First-principles data

formula; space group; case; functional; remark; result; observed
hexagonal PtCu(11-20); #187; film thickness 8.2 Å; optB88-vdW; -; density of states within about 0.2 eV of the Fermi level 0.821 states/eV per atom; -
CuCdAsBr; -; sheet; DFT-r2SCAN; doubtful; work function 5.25 eV; -
wurtzite MgO; P63mc; (10-10) surface, 8.6 Å film; DFT-PBE; -; electron affinity 2.65 eV; MgO (rocksalt, Fm-3m): electron affinity 0.85 eV (300 K)
wurtzite cadmium selenide(10-10); #186; film thickness 3.7 Å; DFT-PBEsol; -; ionization energy 5.61 eV; CdSe (P63mc): ionisation energy 6.62 eV (photoemission)
rhombohedral ordered Ga0.8Al0.2P0.4As0.6(11-20); #160; film thickness 7.8 Å; DFT-r2SCAN; -; electron affinity 4.09 eV; -
orthorhombic TiAl2N3(010); #59; film thickness 8.2 Å; PBE+rVV10L; doubtful: it includes the strain energy of another functional's geometry; surface energy 1.61 J/m²; -
hexagonal close-packed iridium; -; point defect Ni_Ir, 1 out of 36; DFT-PBEsol; -; substitution energy -0.03 eV; -
orthorhombic TaW6; #69; -; PET-OMAD-S (machine-learned potential); -; volume 15.9 Å³ per atom; -